Computed values

DFT-r2SCAN predicts that Y$_{2}$Rh$_{12}$Ge$_{7}$ (P-6, #174) has an average Bader volume per Y atom of 14.8 Å3, an average Bader volume per Rh atom of 17.0 Å3 and an average Bader volume per Ge atom of 13.4 Å3.
r2SCAN+rVV10 predicts that AuSbSe (C2/c) has a Pugh's ductility index (B/G) of 1.70, a longitudinal acoustic velocity of 2.87 km s⁻¹, a shear wave velocity of 1.65 km s⁻¹, an average elastic wave velocity v$_{m}$ of 1.83 km s⁻¹, a Debye temperature of 188 K and a κ$_{ph}$,min of 0.41 W/mK.
DFT-r2SCAN gives NaInSe2 (R-3m) a Bader partial charge averaged over Na sites of 0.86 e, a Bader partial charge averaged over In sites of 1.28 e and a Bader partial charge averaged over Se sites of -1.07 e.
DFT-r2SCAN gives Ca$_{3}$Pd$_{5}$Ga$_{6}$ (Pmmn, #59) an unscreened plasma frequency of 4.05 eV, a r.m.s. Fermi speed of 4.86 ×10⁵ m/s, a λ × ρ$_{0}$ of 15.9 ×10⁻¹⁶ Ω m², a plasma frequency along the direction where it is lowest of 2.86 eV, a largest intraband plasma frequency of 5.03 eV and a product of bulk resistivity and mean free path (ρ$_{0λ}$) along the optimal axis of 10.6 ×10⁻¹⁶ Ω m².
r2SCAN+rVV10 predicts that Th$_{5}$Bi$_{3}$ (P6$_{3}$/mcm, #193) has a magnetic moment of 0.16 μB/atom.
r2SCAN+rVV10 predicts that orthorhombic Mg6IrBi2 (Immm) has a ħω_p (intraband, unscreened) of 3.13 eV, a lowest principal unscreened plasma frequency of 2.79 eV, a lowest plasmon excitation energy of 12.57 eV, a fraction of incident sunlight absorbed by an opaque specimen of 54 %, a T$_{lum}$ (film thickness 10 nm) of 35 % and a bandwidth of hyperbolic dispersion of 0.00 eV.
DFT-r2SCAN gives La$_{2}$TiPd$_{9}$ (P4/mmm, #123) a real dielectric function ε$_{1}$(633 nm) of 11 and an imaginary part of the relative permittivity at 633 nm of 23.
DFT-r2SCAN gives EuY$_{3}$ (Imm2, #44) an unscreened plasma frequency of 1.75 eV, a r.m.s. Fermi speed of 2.55 ×10⁵ m/s, a λ × ρ$_{0}$ of 42.5 ×10⁻¹⁶ Ω m², a plasma frequency along the direction where it is lowest of 0.56 eV, a largest intraband plasma frequency of 2.29 eV and a product of bulk resistivity and mean free path (ρ$_{0λ}$) along the optimal axis of 25.5 ×10⁻¹⁶ Ω m².
r2SCAN+rVV10 gives C$_{16}$H$_{18}$Cl$_{2}$N$_{2}$OZn (P-1, #2) a volume per atom of 10.3 Å^3/atom. Measurements on it find a volume of 11.18 Å³/atom (293 K, diffraction).
DFT-r2SCAN predicts that Sc4As3Te (P63/mmc) has a Fermi-level DOS including spin-orbit effects of 0.23 per eV per atom.
DFT-r2SCAN predicts that Y$_{3}$Rh$_{7}$As$_{4}$ (C2/m, #12) has a G of 73.3 GPa, an E-modulus of 191 GPa, a Poisson ratio (ν) of 0.30, a ρ of 9.08 g/cm3, a bulk modulus of 163 GPa and a universal anisotropy index A^U of 0.18.
DFT-r2SCAN predicts that HfCoBC (P4/nmm) has a volume per atom of 10.3 Å^3/atom.